Computed values

PBEsol+DMFT predicts that Mn<sub>4</sub>FeCo<sub>3</sub>Al<sub>4</sub> in I4mm has a largest lasting moment of a d shell in the paramagnet of 1.784 μB and a largest instantaneous moment of a d shell of 2.269 μB. PET-OMat-S (machine-learned potential) predicts that YAgS<sub>2</sub> in P3m1 has a shear modulus (Hill average) of 16.16 GPa, a Young's modulus (Hill average) of 44.51 GPa, an elastic constant C11 of 102.7 GPa, an elastic constant C12 of 41.43 GPa, an elastic constant C13 of 42.12 GPa and an elastic constant C33 of 86.82 GPa. TASK predicts that Sr<sub>4</sub>Pt<sub>3</sub>Ga in Pmm2 has a density of states within about 0.4 eV of the Fermi level of 0.325 states/eV per atom. vdW-DF3-opt2 gives a V<sub>N</sub><sup>0</sup> center (site 2 of 3) in In<sub>4</sub>N<sub>3</sub>As in P3m1 (relative to the pure elements, supercell of 32 atoms) a formation energy of 1.27 eV. r2SCAN+rVV10 predicts that Cd substituting for Ca in CaMgNi2In4 in Amm2 (1 in 4) has a substitution energy of 1.61 eV. vdW-DF3-opt1 predicts that Mo<sub>3</sub>Pt<sub>2</sub>Cu<sub>3</sub> in P-4m2 has a density of states within about 0.4 eV of the Fermi level of 0.668 states/eV per atom. r2SCAN predicts that a Lu<sub>Y</sub> center (17-fold site) in YSi<sub>3</sub> in I4/mmm (1 in every 8 substituted) has a density of states within about 0.4 eV of the Fermi level of 0.335 states/eV per atom. HISS predicts that a Te<sub>P</sub> center in MgNiP in P6<sub>3</sub>/mmc (1 in every 8 substituted) has a density of states within about 0.4 eV of the Fermi level of 0.292 states/eV per atom. r2SCAN gives orthorhombic perovskite BaTiO<sub>3</sub> a volume of 13.1 Å³/atom. Experimentally, BaTiO3 (Amm2) has a volume of 12.87 Å³/atom (diffraction). LDA gives Mg4RhNi in I422 (remark: doubtful: it includes the strain energy of another functional's geometry) a formation energy of -0.27 eV/atom. MACE-MPA-0 (machine-learned potential) predicts that ScTi<sub>4</sub>In<sub>5</sub> in P4/mmm has a volume of 19.7 Å³/atom. r2SCAN gives ordered Ba<sub>0.5</sub>Sr<sub>1.5</sub>SnO<sub>4</sub> in Cm an energy of mixing from Sr2SnO4 and Ba2SnO4 in the Cmce structure of 10.88 meV/atom. PBEsol+DMFT gives the (11-20) surface of CrMo3C2N2 in P3m1 (5.6 Å film) a largest lasting moment of a d shell in the paramagnet of 1.717 μB and a largest instantaneous moment of a d shell of 2.495 μB. r2SCAN gives a (100) slab of Ni<sub>2</sub>AuZn (≈8-Å-thick layer with the outermost Au substituted by Cu, indices in the ordered crystal's lattice basis) a spin polarisation near the Fermi level of -51.68 % and a largest spin moment on one atom of 0.444 μB. PBEsol+SOC predicts that a P<sub>S</sub> center (5-fold site) in RbAlS<sub>2</sub> in Ama2 (1 in every 16 substituted) has a net spin moment of the cell of 1.006 μB, a largest spin moment on one atom of 0.304 μB and a largest orbital moment on one atom, in size of 0.003 μB. LDA predicts that the MnNi<sub>3</sub>Ga<sub>2</sub> (11-20) surface in P-3m1 (film 8.1 angstroms in thickness) has a density of states within about 0.2 eV of the Fermi level of 0.637 states/eV per atom, a spin polarisation near the Fermi level of -23.54 % and a largest spin moment on one atom of 3.792 μB.